Computed values

DFT-PBE run on SnSi4C2Ge3 (space group Cm) finished: theoretical E_gap = 0.0 eV
DFT-HSE06 run on BN, sheet finished: theoretical E_gap = 5.6 eV
DFT-r2SCAN run on YInF6 (space group P4/mmm), -0.75% equibiaxial strain in (110) finished: theoretical E_gap = 5.4 eV
DFT-r2SCAN run on HfNi4Sn (space group F-43m) finished: theoretical E_gap = 0.0 eV
DFT-PBE run on ZrCl3 (space group P63/mcm) finished: theoretical E_gap = 0.0 eV
DFT-PBE run on Pt3Zn3AlIn (space group Amm2) finished: theoretical E_gap = 0.0 eV
DFT-PBE run on WCr2Si6 (space group C222) finished: theoretical E_gap = 0.2 eV
DFT-PBE run on VNbS4, 2D sheet, uniaxial strain of -1% parallel to the shortest primitive vector finished: theoretical E_gap = 0.0 eV
HSE06@PBE run on LiCaInF6 (space group P-31c) finished: theoretical E_gap = 7.7 eV
GW (G0W0 from PBE) run on KNbO3 (space group Amm2) finished: theoretical E_gap = 3.2 eV
DFT-HSE06 run on CdS (space group I-4m2), keeping the MnS lattice finished: theoretical E_gap = 2.5 eV; vs lab value: unstrained CdS (P63mc): band gap 2.4 eV (295 K)
optB86b-vdW run on Sn3PbO4, 2D sheet, uniaxial strain of +1.6% in the sheet plane, transverse to the shortest primitive vector, no Poisson relaxation finished: theoretical E_gap = 2.6 eV
RPBE run on Mg2ZrSiO6 (space group R3), keeping the Mg2GeSiO6 lattice finished: theoretical E_gap = 5.0 eV
HSE06@PBE run on BaCaSn2O6 (space group P4/mmm) finished: theoretical E_gap = 3.0 eV
SCAN run on Bi2RuAlO6 (space group C2/m) finished: theoretical E_gap = 0.0 eV
HSE06@PBE run on ordered MoTe1.75S0.25 (space group Cm), -3% equibiaxial strain in (001) finished: theoretical E_gap = 0.8 eV
HSE06@PBE run on chalcopyrite AgAlSe2 (space group I-42d), +1.5% equibiaxial strain in (110) finished: theoretical E_gap = 2.1 eV; vs lab value: unstrained AgAlSe2 (I-42d): band gap 2.55 eV
DFT-PBEsol run on Ru (space group Fm-3m), at 4 GPa finished: theoretical E_gap = 0.0 eV; vs lab value: Ru (hexagonal, P63/mmc) at ambient pressure: band gap 0 eV (a metal, no gap)
mBJ run on GaAl5N6 (space group P3m1) finished: theoretical E_gap = 4.5 eV
RPBE run on ZrVC2 (space group C2/m), uniaxial strain ∥ [100]: +1.6% finished: theoretical E_gap = 0.0 eV
DFT-r2SCAN run on MnP-type NiSi, -0.5% equibiaxial strain in (001) finished: theoretical E_gap = 0.0 eV; vs lab value: unstrained NiSi (Pnma): band gap 0 eV (metallic, no gap)
DFT-PBEsol run on NiCuAl4 (space group Cmmm), keeping the PtCuAl4 lattice finished: theoretical E_gap = 0.0 eV
DFT (LDA) run on PbNi3S4 (space group Pmmm) finished: theoretical E_gap = 0.0 eV
DFT-PBEsol run on Mg2CdGe3O6 (space group Cm), at 9 GPa finished: theoretical E_gap = 0.8 eV